{"compound": "beta-cristobalite SiO2", "space_group": "I-42d", "measured": "SiO2 (P42/mnm): optical gap = 8.75 eV (single crystal, 290 K, optical absorption threshold)", "method": "LDA", "computed minimum direct band gap [eV]": 5.794}
{"compound": "defect chalcopyrite CdAl2Se4", "space_group": "I-4", "measured": "band gap = 3.07 eV (single crystal, 85 K, transmittance and reflectance)", "method": "HSE06@PBE", "computed minimum direct band gap [eV]": 2.991}
{"compound": "cubic diamond (C)", "measured": "smallest direct gap = 7.3 eV (ultraviolet reflectance with Kramers-Kronig analysis)", "method": "PBE0@PBE", "computed minimum direct band gap [eV]": 7.635}
{"compound": "B3 ZnO", "measured": "band gap = 3.27 eV (zinc blende)", "method": "PBE0@PBE", "computed minimum direct band gap [eV]": 3.175}
{"compound": "rhombohedral B2PSb", "space_group": "R3m", "method": "PBE0@PBE", "computed minimum direct band gap [eV]": 2.973}
{"compound": "antifluorite Rb2Se", "space_group": "Fm-3m", "system": "-1.2% biaxial strain in the (001) plane", "method": "GW (G₀W₀@PBE)", "computed minimum direct band gap [eV]": 3.650}
{"compound": "zinc-blende ZnS", "measured": "band gap = 3.6 eV (sphalerite)", "method": "HSE06@PBE", "computed minimum direct band gap [eV]": 3.425}
{"compound": "rock-salt MgS", "system": "at 10 GPa", "method": "GW (G₀W₀@PBE)", "computed minimum direct band gap [eV]": 6.198}
{"compound": "vacancy-ordered double perovskite Cs2PbCl6", "space_group": "Fm-3m", "method": "HSE06@PBE", "computed minimum direct band gap [eV]": 2.569}
{"compound": "hexagonal diamond Si", "measured": "Si (phase not stated): smallest direct gap = 3.4 eV (4 K)", "method": "r²SCAN", "computed minimum direct band gap [eV]": 1.382}
{"compound": "rock-salt SrS", "space_group": "Fm-3m", "measured": "smallest direct gap = 4.83 eV (NaCl type, single crystal, 2 K, direct gap at X point)", "method": "GW (G₀W₀@PBEsol)", "computed minimum direct band gap [eV]": 4.372}
{"compound": "rhombohedral SrK2C2O6", "space_group": "R-3m", "system": "on the lattice of K2CaC2O6", "method": "HSE06@PBE", "computed minimum direct band gap [eV]": 6.115}
{"compound": "marcasite-type RuAs2", "system": "+2% biaxial strain in the (001) plane, other dimensions held", "method": "PBEsol", "computed minimum direct band gap [eV]": 0.760}
{"compound": "CdCl2-type CdBr2", "space_group": "R-3m", "system": "+1.2% biaxial strain in the (0001) plane", "measured": "unstrained CdBr2 (R-3m): band gap = 4.5 eV", "method": "LDA", "computed minimum direct band gap [eV]": 2.466}
{"compound": "wurtzite AlN", "measured": "band gap = 6.28 eV (hexagonal, 0 K)", "method": "revPBE", "computed minimum direct band gap [eV]": 4.202}
{"compound": "tetragonal Cd2SSe", "space_group": "P-4m2", "system": "-2.4% biaxial strain in the (001) plane", "method": "HSE06@PBE", "computed minimum direct band gap [eV]": 1.586}
{"compound": "MgHgSe2", "space_group": "R3m", "method": "HSE06@PBE", "computed minimum direct band gap [eV]": 1.063}
{"compound": "trigonal La2O2Se", "space_group": "P-3m1", "system": "+2.25% uniaxial strain along [0001]", "method": "PBEsol", "computed minimum direct band gap [eV]": 2.296}
{"compound": "cubic Be2C", "space_group": "Fm-3m", "method": "HSE06@PBE", "computed minimum direct band gap [eV]": 5.092}
{"compound": "MgO", "space_group": "Fm-3m", "measured": "band gap = 7.77 eV (rocksalt, 300 K)", "method": "GW (G₀W₀@PBE)", "computed minimum direct band gap [eV]": 7.217}
{"compound": "NaCl-type KI", "system": "at 2 GPa", "measured": "KI (B1 (NaCl-type), Fm-3m) at ambient pressure: band gap = 6.2 eV", "method": "PBEsol", "computed minimum direct band gap [eV]": 4.152}
{"compound": "KLiTe", "space_group": "P4/nmm", "system": "-1% uniaxial strain along [001]", "method": "HSE06", "computed minimum direct band gap [eV]": 3.304}
{"compound": "cubic VNa3Se4", "space_group": "I-43m", "method": "rSCAN", "computed minimum direct band gap [eV]": 0.847}
{"compound": "anti-CdCl2-type Cs2O", "measured": "smallest direct gap = 2.2 eV (powder, 4.2 K, optical absorption)", "method": "HSE06@PBE", "computed minimum direct band gap [eV]": 2.951}
{"compound": "trigonal ZnHgS2", "space_group": "P3m1", "method": "HSE06@PBE", "computed minimum direct band gap [eV]": 1.453}
{"compound": "tetragonal BaO2", "space_group": "I4/mmm", "method": "WC", "computed minimum direct band gap [eV]": 2.120}
{"compound": "orthorhombic CaCl2", "space_group": "Pnnm", "measured": "band gap = 10.5 eV (single crystal, XPS and quantum yield)", "method": "HSE06@PBE", "computed minimum direct band gap [eV]": 7.220}
{"compound": "AlBN2", "space_group": "Cm", "system": "+0.5% biaxial strain in the (001) plane", "method": "LDA", "computed minimum direct band gap [eV]": 3.433}
{"compound": "rhombohedral InNaO2", "space_group": "R-3m", "system": "-2.25% uniaxial strain along [0001], other dimensions held", "measured": "unstrained InNaO2 (rhombohedral delafossite, R-3m): band gap = 3.9 eV (powder, diffuse reflectance spectroscopy)", "method": "GLLB-SC", "computed minimum direct band gap [eV]": 4.633}
{"compound": "Zn2STe", "space_group": "P3m1", "system": "-1% biaxial strain in the (0001) plane", "method": "HSE06@PBE", "computed minimum direct band gap [eV]": 1.051}
{"compound": "c-BN", "measured": "BN (hexagonal (layered), P63/mmc): smallest direct gap = 6.42 eV (film, 300 K, photocurrent excitation spectroscopy)", "method": "B3PW91", "computed minimum direct band gap [eV]": 10.85}
{"compound": "tetragonal AlIn2P2Sb", "space_group": "I-4m2", "method": "HSE06@PBE", "computed minimum direct band gap [eV]": 1.076}